First-principles data

Within HSE06@PBE, a two-dimensional structure of BiSnSbSe4 is found to have a computed direct band gap of 1.022 eV.

Within r²SCAN, InGaO3 (R3c) is found to have a computed direct band gap of 2.158 eV. When InGaO3 (β-Ga2O3 type, C2/m) is measured, the band gap is 3.3 eV (approximate).

Cd2MgTe3 (P3m1) (+2% biaxial strain in the (0001) plane) was studied in PBEsol, where its elastic strain energy equals 5.456 meV per atom and its average in-plane stress (σ_xx + σ_yy)/2 (tensile > 0) equals 1.336 GPa.

Within rev-vdW-DF2, Mn2SeTe (P-6m2) (-1.6% biaxial strain in the (0001) plane) (remark: doubtful) is found to have an average DOS within approximately ±0.2 eV of the Fermi level of 0.148 states/eV per atom.

LiC (Immm) was studied in PBE, where its computed direct band gap equals 3.589 eV.

Pb2SnTiO6 (P4/mmm) was studied in PBE, where its mass density equals 8.459 g/cm³, its average nearest-neighbour interatomic distance equals 2.156 Å, its a equals 4.060 Å, its lattice constant c equals 8.061 Å and its ⟨d⟩ from the Sn site to its 6 NNs equals 2.051 Å.

IrLaSi3 (I4mm) was studied in PBEsol, where its a equals 4.256 Å, its lattice constant c equals 9.817 Å, its mass density equals 7.757 g/cm³ and its average nearest-neighbour interatomic distance equals 2.526 Å. Experiment gives IrLaSi3 (I4mm) a = 4.282, c = 9.839 Å.

Within PBEsol, LaH2F (P6/mmm) (+1.6% uniaxial strain along [11-20]) is found to have a lattice constant c of 4.608 Å, a mass density of 3.842 g/cm³, an average nearest-neighbour interatomic distance of 2.330 Å, a smallest first-neighbour distance of lanthanum of 2.304 Å, a largest La–ligand distance in the first coordination shell of 2.409 Å and a mean transverse normal strain of -0.244 %.

Within PBEsol, K2AgF4 (I4/mmm) (+1.5% biaxial strain in the (110) plane, other dimensions held) is found to have an average DOS within approximately ±0.2 eV of the Fermi level of 0.406 states/eV per atom, an elastic strain energy of 1.728 meV per atom and an average in-plane stress (σ_xx + σ_yy)/2 (tensile > 0) of 1.365 GPa.

Within PBEsol, zinc-blende SiGe (remark: without LO-TO splitting) is found to have a highest-frequency Γ mode without LO–TO splitting of 407 cm-1. As measured, Si0.5Ge0.5 (diamond-type random alloy, Fd-3m) has a highest zone-centre phonon of 490 cm⁻¹ (film, 300 K, Raman scattering).

Within PBE, BaGe (Cmcm) is found to have an average DOS within approximately ±0.2 eV of the Fermi level of 0.335 states/eV per atom.

HfSnS4 (P-3m1) (+1.2% biaxial strain in the (0001) plane) was studied in vdW-DF-cx, where its computed band gap equals 0.7 eV.

cubic perovskite MgKF3 (Pm-3m) (+1% biaxial strain in the (110) plane) was studied in HSE06@PBE, where its computed direct band gap equals 9.341 eV.

NiSi2 (Fm-3m) (at 9 GPa) was studied in PBEsol, where its average DOS within approximately ±0.2 eV of the Fermi level equals 0.290 states/eV per atom and its ⟨v_F⟩ equals 6.326 10⁵ m/s.

MgO (P6_3mc) was studied in PBE, where its volume equals 12 Å³ per atom. Experimentally, MgO (Fm-3m) has a volume of 9.35 Å³/atom (300 K, diffraction).

Hg2SSe (P3m1) (-3.6% biaxial strain in the (0001) plane, other dimensions held) was studied in Stillinger-Weber (force field), where its elastic strain energy equals 30.60 meV per atom and its average in-plane stress (σ_xx + σ_yy)/2 (tensile > 0) equals -5.461 GPa.

PbCdSeTe (P3m1) was studied in PBE, where its mass density equals 5.640 g/cm³, its average nearest-neighbour interatomic distance equals 2.807 Å, its a equals 4.736 Å, its lattice constant c equals 7.975 Å and its ⟨d⟩ from the Pb site to its 4 NNs equals 3.026 Å.

Within EAM (force field), hexagonal close-packed Ni (+3% biaxial strain in the (0001) plane) (remark: without LO-TO splitting) is found to have a highest-frequency Γ mode without LO–TO splitting of 328 cm-1.

Within LDA, AgGaOSe (Pmm2) is found to have an average DOS within approximately ±0.2 eV of the Fermi level of 0.304 states/eV per atom and a ⟨v_F⟩ of 5.371 10⁵ m/s.

Within WC, NbSi5C6 (P3m1) is found to have an average DOS within approximately ±0.4 eV of the Fermi level of 0.203 states/eV per atom.

ZrSnO3 (Pm-3m) was studied in PBE, where its volume equals 15 Å³ per atom.

Within PBE, HgLa4ZnSe8 (I-4) (-2% biaxial strain in the (001) plane) is found to have an electron effective mass of 0.33 m0.

Pt was studied in r²SCAN, where its average DOS within approximately ±0.2 eV of the Fermi level equals 1.747 states/eV per atom and its ⟨v_F⟩ equals 4.292 10⁵ m/s.

Within PBE, AlCuRu (F-43m) (-1.5% biaxial strain in the (111) plane) is found to have a volume of 15 Å³ per atom.

Within PBEsol, Ta2N2PBr (Pc) is found to have an average DOS within approximately ±0.4 eV of the Fermi level of 0.383 states/eV per atom.

Within PW91, a two-dimensional structure of BiSbSeTe2 (+3% uniaxial strain in its plane, at right angles to a shortest lattice vector) is found to have an electron effective mass of 0.10 m0.

Within PBE, chalcopyrite AgAlSe2 (I-42d) (-1.5% biaxial strain in the (100) plane) is found to have a lowest zone-centre optic mode frequency (negative when imaginary) of 23.84 cm-1.

orthorhombic Cu3LaBa2O7 (+3% uniaxial strain along [001]) was studied in PET-OMAD-S (machine-learned potential), where its elastic strain energy equals 4.052 meV per atom and its uniaxial stress (tension positive) equals 3.115 GPa.

Within PET-OMat-S (machine-learned potential), Cr2V (P-3m1) is found to have a ΔH_f of 0.3 eV per atom.

Within AM05, CoIr (R-3m) (+0.8% uniaxial strain along [11-20]) (remark: not the ground state) is found to have an average DOS within approximately ±0.2 eV of the Fermi level of 1.383 states/eV per atom, a ⟨v_F⟩ of 3.976 10⁵ m/s, an electron spin polarization in an energy window around E_F of -6.15 %, a largest atomic spin magnetic moment of 1.311 μB, an elastic strain energy of 1.191 meV per atom and a uniaxial stress (tension positive) of 3.852 GPa.

LaAlSi2O7 (C2) was studied in revPBE, where its computed direct band gap equals 4.888 eV.

VS2 (Pa-3) (+2% biaxial strain in the (001) plane, other dimensions held) was studied in PBEsol, where its average nearest-neighbour interatomic distance equals 2.398 Å, its smallest first-neighbour distance of sulfur equals 2.398 Å and its largest S–ligand distance in the first coordination shell equals 2.704 Å.